At the PBEsol level, ordered Sc0.6In0.4N (space group R-3m) (+2% [0001] uniaxial strain, lateral dimensions fixed) shows a conduction-band effective mass of 0.35 m₀. According to MACE-MPA-0 (machine-learned potential), a sheet of TiNI (+2% uniaxial strain along a shortest lattice vector) has a strain-induced change in total energy of 2.769 meV atom⁻¹ and a uniaxial stress as force per unit width (positive for tension) of 1.891 N/m. At the HSE03 level, Ba2SrTi3O9 (space group Cmmm) shows a calculated E_g (direct) of 3.106 eV. According to PBE+D3, a sheet of GaTe (uniaxially strained by +1.5% along a shortest lattice vector) has a calculated electronic band gap of 1.41 eV. According to HSE06, a sheet of Sb2S3 has a calculated E_g (direct) of 1.375 eV. According to LDA, NaZn2Al2 (space group I4/mmm) (under +3.6% shear between [001] and [110]) has a density of states within about 0.2 eV of the Fermi energy of 0.368 states/eV per atom, a strain-induced change in total energy of 2.416 meV atom⁻¹ and a shear stress σ_s of 1.103 GPa. According to PET-OMat-S (machine-learned potential), Ga2AlAs3 (space group Imm2) (+4.5% (001) biaxial strain) has a mean atomic volume of 24.8 Å3/atom. At the r²SCAN level, SnWO5 (space group Pmc21) (+2% uniaxial strain along [001]) shows a mean atomic volume of 16.0 Å3/atom. According to PBE, CuIn4GaS8 (space group F-43m) (-2% biaxial strain in the (111) plane) has a lattice parameter along the a axis of 10.61 Å, a density of 4.725 g cm⁻³, a nearest-neighbor distance averaged over all atoms of 2.409 Å, a shortest Cu nearest-neighbour distance of 2.313 Å, a distance from copper to the furthest atom in its first coordination sphere of 2.328 Å and a (111) out-of-plane strain of 1.467 %. At the PBE+D3(BJ) level, In3GaSe3S (space group P3m1) shows a conduction-band effective mass of 0.09 m₀. At the PBEsol level, TmNiSb (space group F-43m) shows a magnetic moment per atom of 0.57 Bohr magnetons per atom. At the PBE level, LaPd2Al3 (space group P6/mmm) shows a mean atomic volume of 18.9 Å3/atom. In experiments on LaPd2Al3 (P6/mmm), the volume is 18.51 Å³/atom (diffraction). At the r²SCAN level, CoTiNi2Ge4 (space group Pm) (+2% (100) biaxial strain) shows a density of states within about 0.2 eV of the Fermi energy of 0.445 states/eV per atom. According to PBE, TiSi2-type TiGe2 has a density of states within about 0.2 eV of the Fermi energy of 0.371 states/eV per atom. According to rev-vdW-DF2, NaMgVO4 (space group Cmcm) (remark: doubtful) has a conduction-band effective mass of 5.28 m₀. According to PET-MAD-S 1.6 (machine-learned potential), Ag6STeI2 (space group C2) has a mean atomic volume of 26.1 Å3/atom.